Calculated properties

We ran r²SCAN on InBAs2 [P-4m2] (+4.5% biaxial strain in the (001) plane) and found that its volume is 21.5 Å³/atom. When NbTiC2 [R-3m] is calculated with GGA-PBE, the volume is 10.8 Å³/atom. When HfO2 [P42/nmc] (+1.5% uniaxial strain along [001]) is calculated with PET-OMAD-S (machine-learned potential), the volume is 11.0 Å³/atom. Experimentally, unstrained HfO2 (P21/c) has a volume of 11.53 Å³/atom (diffraction). We ran GFN1-xTB (tight binding) on AlGa5P6 [Cm] (+3% biaxial strain parallel to (001)) and found that its volume is 23.1 Å³/atom. We ran MACE-MPA-0 (machine-learned potential) on ordered Mg0.125Zn0.875S [P3m1] (+3% biaxial strain parallel to (0001)) and found that its volume is 21.5 Å³/atom. When Zr2V3N5 [R-3m] (-0.75% uniaxial strain along [0001]) is calculated with CHGNet 0.3.0 (machine-learned potential), the volume is 10.2 Å³/atom. We ran EAM (force field) on hcp elemental ruthenium [P63/mmc] and found that its volume is 13.6 Å³/atom. In the lab, Ru (P63/mmc) shows a volume of 13.57 Å³/atom (diffraction). When Ni3PdGeSi [P3m1] is calculated with PET-OMat-S (machine-learned potential), the volume is 12.3 Å³/atom. We ran MACE-MPA-0 (machine-learned potential) on Zn4CuMgO6 [P3m1] and found that its volume is 12.3 Å³/atom. We ran GFN1-xTB (tight binding) on WSSe [P-3m1] (+1% biaxial strain in the (0001) plane) and found that its volume is 18.2 Å³/atom. When Ga2Ca [P6/mmm] is calculated with PET-MAD-S 1.6 (machine-learned potential) (remark: doubtful: it relaxed to a cell whose proportions differ from the given one's by over 8%), the volume is 22.7 Å³/atom. We ran GGA-PBE on ordered Cs0.5Na0.5Cl [R-3m] and found that its volume is 32.4 Å³/atom.